cadmium metastannate(01-12) (space group R3c) by r²SCAN (remark: may be polar) -> specific surface energy 1.40 J/m²
Al4BaCuSi2 (space group R-3m) by r²SCAN -> atomic volume 20.9 A^3/atom
Rh4Pd2Be5 (space group I4mm), (001) surface by RPBE -> nitrogen adsorption energy calculated with the RPBE functional -0.63 eV, oxygen adsorption energy calculated with the RPBE functional 0.48 eV, difference in energy of adsorption (N minus O) at the GGA-RPBE level -1.11 eV
Lu5TaN6 (space group C2/m) by r²SCAN -> calculated electronic band gap 0.00 eV
Cr2O9Te3 (space group P6_3/m) by r²SCAN -> shear modulus of elasticity 22 GPa, modulus of elasticity in tension 58 GPa
Tl3Ga3SiSe8 (space group P-42c) by a learned potential, on slabs that it relaxed and DFT didn't -> Wulff-averaged surface energy from slabs optimized by a machine learning interatomic potential without DFT relaxation 0.35 J/m², relative area of the predominant {hkl} family on the equilibrium crystal shape (ECS), from MLIP-optimized slabs without DFT reoptimization 51 %, flatness of the Wulff construction from slabs optimized with a machine-learned interatomic potential and not with DFT 1, Wulff shape elongation (MLIP-relaxed slabs, no DFT relaxation) 2.38, sphericity of the equilibrium crystal shape from slabs relaxed with a machine-learning potential rather than DFT 0.84
GeNiO4 (space group Pnma) by HSE06 -> calculated electronic band gap 2.31 eV
BMgPt3Zn (space group P2_13) by r²SCAN -> shear modulus of elasticity 44 GPa, modulus of elasticity in tension 122 GPa
Mg10N24OTeW6Zn10 (space group P3) by r²SCAN -> atomic volume 12.9 A^3/atom
bismuth tungstate (space group C2/m) by r²SCAN+rVV10 -> formation energy -1.88 eV atom⁻¹; vs expt.: Bi2WO6 (Pca21): formation enthalpy = -1441 kJ/mol (oxide-melt solution calorimetry)
beta-tin selenide (space group Cmcm) by r²SCAN+rVV10 -> atomic volume 26.6 A^3/atom; vs expt.: SnSe (Fm-3m): volume = 27.27 Å³/atom (diffraction)
KCoO2 (space group P63/mmc) by r²SCAN -> formation energy -1.42 eV atom⁻¹
HgIn14Ge6S28 (space group P1), (011) surface by r²SCAN (remark: may be polar) -> specific surface energy 0.27 J/m²
Na2La2Ag(BO3)3 (space group Ima2) by r²SCAN -> bulk modulus 88 GPa
Ba2AlPaO6 (space group Fm-3m) by r²SCAN -> magnetic moment per atom 0.00 μ_B/atom
In4Se5Sr3 (space group P-3m1) by HSE06 -> calculated electronic band gap 1.21 eV